ZnPbHgSnS4 (space group Pmm2) by SevenNet-l3i5 (machine-learned potential) → volume 23.4 Å³ per atom
yttrium indium selenide YInSe₂ (space group #166) by r²SCAN → volume 28.6 Å³ per atom
ordered K₁.₅Na₀.₅S₂O₅ (space group #6) by r²SCAN → volume 16.4 Å³ per atom
hexagonal diamond silicon (space group #194), (10-10) plane strained biaxially by -3% by PBEsol → volume 19.2 Å³ per atom [measured: unstrained Si (Fd-3m): volume 20.02 Å³/atom (diffraction)]
ordered W₀.₄Mo₀.₆ (space group #139) by HSE06 → volume 15.6 Å³ per atom
MnP-type platinum monogermanide (space group #62), (100) plane strained biaxially by +0.75% by HSE12s+SOC → volume 16.3 Å³ per atom [measured: unstrained PtGe (Pnma): volume 16.14 Å³/atom (diffraction)]
Pb4CdS3Se2 (space group I4mm) by optB86b-vdW → volume 26.3 Å³ per atom
lithium azide (LiN₃) (space group #12) by optB86b-vdW → volume 10.7 Å³ per atom
AsBaGeRu₂ (space group #107) by r²SCAN → volume 21.2 Å³ per atom
Si2N2O (space group Cmc21) by PBEsol → volume 12.0 Å³ per atom [measured: volume 11.76 Å³/atom (diffraction)]
CuPPtS₂ (space group #36) by PET-OMat-S (machine-learned potential) → volume 16.9 Å³ per atom
alpha-As2Te3 (space group C2/m), -3% uniaxial strain along [001] by HSE06+D3(BJ) → volume 26.1 Å³ per atom [measured: unstrained As2Te3 (C2/m): volume 28.35 Å³/atom (300 K, diffraction)]
Ag₂BaGeSSe₃ (space group #1), uniaxial [100] strain of -1% by HSE06 → volume 26.4 Å³ per atom
intermetallic ScIrCoIn (space group #119) by r2SCAN+rVV10 → volume 15.6 Å³ per atom
BrClCu (space group #11) by r2SCAN+D3(BJ) (remark: doubtful) → volume 23.4 Å³ per atom
intermetallic Cd₃Au₃Ag₂ (space group #12) by PBEsol (remark: doubtful: two programs disagree under PBEsol) → volume 17.8 Å³ per atom
ordered GaP₀.₂As₀.₂Sb₀.₆ (space group #160) by PBEsol → volume 25.6 Å³ per atom
Br₂Cl₄InSc (space group #5) by LDA → volume 25.7 Å³ per atom
O₁₁Sb₂Ti₄ (space group #12) by CAM-B3LYP → volume 12.1 Å³ per atom
intermetallic Ca₄Sn₆AlZn (space group #1) by PBEsol → volume 25.6 Å³ per atom
vanadium molybdenum chromium oxide VMo₂CrO₆ (space group #146), 4 GPa by HSE06 → volume 9.5 Å³ per atom
Au3In (space group P4/mmm) by PET-OMAD-S (machine-learned potential) → volume 18.2 Å³ per atom [measured: Au3In (Pmmn): volume 17.98 Å³/atom (diffraction)]
AsIr₂SbSe₂ (space group #4), uniaxial [001] strain of -1.5% by r²SCAN → volume 18.8 Å³ per atom
lithium thallium arsenide Li₂TlAs (space group #225) by r²SCAN → volume 18.8 Å³ per atom
C₂Sc₄SeSn (space group #187) by r²SCAN → volume 17.4 Å³ per atom
intermetallic IrCuZnSn (space group #119) by optPBE-vdW → volume 15.7 Å³ per atom
Ag₂CdGeS₄ (space group #121), uniaxial [100] strain of -1% by HSE06 → volume 23.2 Å³ per atom
intermetallic Hf₂RhPt₃ (space group #99) by MACE-MPA-0 (machine-learned potential) → volume 17.3 Å³ per atom
AgBrF₄Na₄ (space group #8) by LDA → volume 14.7 Å³ per atom
ordered MgS₀.₈Se₀.₂ (space group #139) by BEEF-vdW → volume 18.6 Å³ per atom
ordered In₀.₂Al₀.₈Sb₀.₂As₀.₈ (space group #44) by r²SCAN → volume 25.2 Å³ per atom
A15 Nb3Pt (space group Pm-3n) by SCAN+rVV10 → volume 16.9 Å³ per atom [measured: volume 17.13 Å³/atom (diffraction)]